compound & space group & case & method & atomic volume [A^3/atom] & observed \\
\hline
NaGaAs & C2/m & - & HSE12 & 23.3 & - \\
PtHgCl$_{6}$ & #12 & under uniaxial strain of +3% in the [001] direction & r2SCAN+D3(BJ) & 24.9 & - \\
La$_{2}$Te$_{3}$ (lanthanum(III) telluride) & #167 & - & DFT-r2SCAN & 41.7 & - \\
LuKSe$_{2}$ & #164 & (10$\bar{1}$0)-plane biaxial strain: +2% & r2SCAN+D3(BJ)-ATM+SOC & 28.5 & - \\
Cu$_{2}$O (cuprous oxide) & #224 & external pressure of 8 GPa & DFT-r2SCAN & 12.1 & Cu2O (Pn-3m) at ambient pressure: volume 12.97 Å³/atom (diffraction) \\
AcSBr & #129 & under uniaxial strain of +1.2% in the [001] direction & DFT-r2SCAN & 32.4 & - \\
TaP (tantalum phosphide) & #109 & (001)-plane biaxial strain: -1.6% & r2SCAN+SOC & 15.5 & - \\
AlIn$_{4}$As$_{2}$NSb$_{2}$ & #8 & - & DFT-PBEsol & 25.6 & - \\
Hg$_{4}$SeTe$_{3}$ & #166 & - & DFT-PBEsol & 26.0 & - \\
SiSSe & #24 & - & DFT-HSE06 & 24.6 & - \\
Rh$_{2}$ZrSc & #225 & - & MS2 & 17.1 & - \\
Rh5Cd & P4/mmm & -1.2% uniaxial strain along [110] & DFT-r2SCAN & 14.5 & - \\